DFT results

Cs3La2BiTe6 [C2/m] by r2SCAN+rVV10 => atomic volume 42.1 A^3/atom
Ba$_{7}$H$_{12}$At$_{2}$ [P$\bar{6}$] by DFT (r2SCAN) => atomic volume 21.6 A^3/atom
MoFeSb [F-43m] by DFT (r2SCAN) => atomic volume 16.7 A^3/atom
Fr2CdZn3F12 [R-3m] by DFT (r2SCAN) => atomic volume 16.3 A^3/atom
Al$_{9}$Ni$_{2}$La [I4$_{1}$/amd] by DFT (r2SCAN) => atomic volume 16.1 A^3/atom
In$_{4}$Ba$_{3}$Ge$_{4}$ [Immm] by DFT (r2SCAN) => atomic volume 28.8 A^3/atom
AlY$_{2}$LaC [P4/mmm] by DFT (r2SCAN) => atomic volume 25.2 A^3/atom
Zn$_{5}$IrLa$_{6}$ [Cmmm] by DFT (r2SCAN) => atomic volume 25.8 A^3/atom
Mo$_{2}$DyRbO$_{8}$ [P$\bar{3}$m1] by DFT (r2SCAN) => atomic volume 19.8 A^3/atom
arsenic dioxide [C2/c] by DFT (r2SCAN) => atomic volume 10.4 A^3/atom; vs measured: AsO2 (Pnma): volume 13.63 Å³/atom (diffraction)
ordered SrGa$_{2.5}$Al$_{1.5}$ [P$\bar{4}$m2] by DFT (r2SCAN) => atomic volume 21.4 A^3/atom
aluminum niobate [F$\bar{4}$3m] by DFT (r2SCAN) => atomic volume 23.6 A^3/atom
IrTaSr [P4/nmm] by DFT (r2SCAN) => atomic volume 25.7 A^3/atom
La2Pd3AuGa4 [P-4m2] by DFT (r2SCAN) => atomic volume 19.9 A^3/atom
Sr2Pb2HoCu3O8 [P4/mmm] by r2SCAN+U => atomic volume 14.3 A^3/atom
BiRbCs [R3m] by r2SCAN+rVV10 => atomic volume 49.7 A^3/atom
rutile-type calcium bromide by r2SCAN+rVV10 => atomic volume 33.0 A^3/atom; vs measured: CaBr2 (Pnnm): volume 32.74 Å³/atom (diffraction)
PuLaLi$_{2}$F$_{8}$ [I$\bar{4}$] by DFT (r2SCAN) => atomic volume 13.4 A^3/atom
FrSbBrF$_{3}$ [P$\bar{1}$] by DFT (r2SCAN) => atomic volume 25.9 A^3/atom
ZnFeF5 [P-1] by r2SCAN+U => atomic volume 12.5 A^3/atom
CeRbFr$_{2}$Cl$_{6}$ [Fm$\bar{3}$m] by r2SCAN+U => atomic volume 40.0 A^3/atom
LaMg2Pt [Cmcm] by DFT (r2SCAN) => atomic volume 23.5 A^3/atom
PuSrTlCl$_{6}$ [P$\bar{3}$1c] by r2SCAN+rVV10 => atomic volume 33.3 A^3/atom
RhBa$_{4}$O$_{6}$ [I4/mmm] by DFT (r2SCAN) => atomic volume 17.5 A^3/atom
ScMnRbF$_{6}$ [P312] by r2SCAN+U => atomic volume 17.9 A^3/atom
PdHgKCl$_{6}$ [C2] by r2SCAN+rVV10 => atomic volume 27.8 A^3/atom
Pu$_{3}$PaK$_{4}$S$_{8}$ [R$\bar{3}$m] by r2SCAN+rVV10 => atomic volume 26.9 A^3/atom
ReTiCe$_{2}$N$_{6}$ [P2$_{1}$/c] by DFT (r2SCAN) => atomic volume 11.8 A^3/atom
PdAsSe$_{3}$ [P2$_{1}$/m] by r2SCAN+rVV10 => atomic volume 21.5 A^3/atom
Al$_{9}$Y$_{2}$Ca [R$\bar{3}$m] by DFT (r2SCAN) => atomic volume 19.8 A^3/atom
AlInSc [P$\bar{6}$m2] by DFT (r2SCAN) => atomic volume 20.3 A^3/atom
SnZn$_{2}$Rh$_{4}$Zr [P4/mmm] by DFT (r2SCAN) => atomic volume 15.1 A^3/atom